First-principles data

PBEsol+SOC gives MgLiBi (space group F-43m) (remark: without LO-TO splitting) a highest optical phonon frequency at Γ of 360 cm⁻¹.
PET-OMAD-S (machine-learned potential) predicts that B2 caesium bromide (-2.4% equibiaxial strain in (110)) (remark: without LO-TO splitting) has a highest optical phonon frequency at Γ of 84 cm⁻¹. As measured, unstrained CsBr (Pm-3m) has a highest zone-centre phonon of 76.39 cm⁻¹ (measured phonon dispersion).
SevenNet-0+D3(BJ) (machine-learned potential) predicts that Sr2TiPbO6 (space group I4/m) (remark: without LO-TO splitting) has a highest optical phonon frequency at Γ of 739 cm⁻¹.
PET-OMAD-S (machine-learned potential) predicts that GeSc2Se2Te2 (space group #44) (remark: without LO-TO splitting) has a highest optical phonon frequency at Γ of 234 cm⁻¹.
PBE gives NiFe2 (space group Fm-3m) (remark: without LO-TO splitting) a highest optical phonon frequency at Γ of 266 cm⁻¹.
PBE predicts that hexagonal tungsten mononitride (space group #187) (remark: without LO-TO splitting) has a highest optical phonon frequency at Γ of 453 cm⁻¹.
PBEsol predicts that Al3C3Sc (space group #194) (uniaxial strain ∥ [0001]: -0.5%) (remark: without LO-TO splitting) has a highest optical phonon frequency at Γ of 791 cm⁻¹.
PET-OMat-S (machine-learned potential) predicts that HfMoNbO8V (space group #47) (remark: without LO-TO splitting) has a highest optical phonon frequency at Γ of 749 cm⁻¹.
PET-MAD-S 1.6+D3(BJ) (machine-learned potential) predicts that S4SnZr (space group #10) (pressurized to 2 GPa) (remark: without LO-TO splitting) has a highest optical phonon frequency at Γ of 349 cm⁻¹.
PBEsol predicts that GeMgO6Sc2 (space group #14) (remark: without LO-TO splitting) has a highest optical phonon frequency at Γ of 691 cm⁻¹.
rigid-ion Morse (force field) gives CuAlTi2O6 (space group R3) (-1% uniaxial strain along [1-100]) (remark: without LO-TO splitting) a highest optical phonon frequency at Γ of 853 cm⁻¹.
PBEsol predicts that HfN2Ti (space group #123) (remark: without LO-TO splitting) has a highest optical phonon frequency at Γ of 575 cm⁻¹.
Stillinger-Weber (force field) predicts that Hg5SSe2Te2 (space group #160) (remark: without LO-TO splitting) has a highest optical phonon frequency at Γ of 325 cm⁻¹.
PBE predicts that scandium orthoaluminate (space group #140) (remark: without LO-TO splitting) has a highest optical phonon frequency at Γ of 884 cm⁻¹.
SevenNet-l3i5 (machine-learned potential) predicts that LaScAl2O6 (space group Fm-3m) (remark: without LO-TO splitting) has a highest optical phonon frequency at Γ of 797 cm⁻¹.
PBE predicts that a 2D slab of carbon (uniaxial strain εyy = +1.2%, y in-plane and ⊥ shortest lattice vector) (remark: without LO-TO splitting) has a highest optical phonon frequency at Γ of 1556 cm⁻¹.
PBEsol predicts that double perovskite caesium silver indium bromide (space group #225) (remark: without LO-TO splitting) has a highest optical phonon frequency at Γ of 169 cm⁻¹.
PBE predicts that FHHg (space group #216) (remark: without LO-TO splitting) has a highest optical phonon frequency at Γ of 211 cm⁻¹.
PET-OMat-S (machine-learned potential) gives L12 MnNi3 (space group #221) (remark: without LO-TO splitting) a highest optical phonon frequency at Γ of 287 cm⁻¹.
LDA predicts that BrCl3Mg2 (space group #156) (remark: without LO-TO splitting) has a highest optical phonon frequency at Γ of 395 cm⁻¹.
SevenNet-0 (machine-learned potential) predicts that LaRuSi (space group #129) (remark: without LO-TO splitting) has a highest optical phonon frequency at Γ of 301 cm⁻¹.
PBEsol gives Al3AuLa (space group #107) (remark: without LO-TO splitting) a highest optical phonon frequency at Γ of 349 cm⁻¹.
PBEsol gives CuAgCl2 (space group P-4m2) (at 1 GPa) (remark: without LO-TO splitting) a highest optical phonon frequency at Γ of 250 cm⁻¹.
PET-MAD-S 1.6 (machine-learned potential) predicts that NbTaW2 (space group #47) (remark: without LO-TO splitting) has a highest optical phonon frequency at Γ of 216 cm⁻¹.
PET-OMAD-S (machine-learned potential) gives NbSbTe4 (space group #74) (remark: without LO-TO splitting) a highest optical phonon frequency at Γ of 214 cm⁻¹.
r2SCAN+rVV10 predicts that GaInS2 (space group #160) (with the lattice vectors of InGaSe2) (remark: without LO-TO splitting) has a highest optical phonon frequency at Γ of 297 cm⁻¹.
MACE-MPA-0+D3(BJ) (machine-learned potential) predicts that Al2O6SrTi (space group #121) (remark: without LO-TO splitting) has a highest optical phonon frequency at Γ of 787 cm⁻¹.
PBE predicts that B2 LaMg (space group #221) (-2% equibiaxial strain in (001)) (remark: without LO-TO splitting) has a highest optical phonon frequency at Γ of 198 cm⁻¹.
PET-OMAD-S (machine-learned potential) gives BiGeInTe4 (space group #119) (remark: without LO-TO splitting) a highest optical phonon frequency at Γ of 125 cm⁻¹.
r2SCAN predicts that a sheet of MoTe2 (+1.2% biaxial strain in its plane) (remark: without LO-TO splitting) has a highest optical phonon frequency at Γ of 290 cm⁻¹.
PET-OMat-S (machine-learned potential) gives cubic disilver oxide (uniaxial strain ∥ [110]: +0.8%) (remark: without LO-TO splitting) a highest optical phonon frequency at Γ of 529 cm⁻¹. In the lab, unstrained Ag2O (Pn-3m) shows a highest zone-centre phonon of 540 cm⁻¹ (powder, 300 K, far-infrared absorption).
PBE+D3 predicts that In2AlN2As (space group P3m1) (remark: without LO-TO splitting) has a highest optical phonon frequency at Γ of 740 cm⁻¹.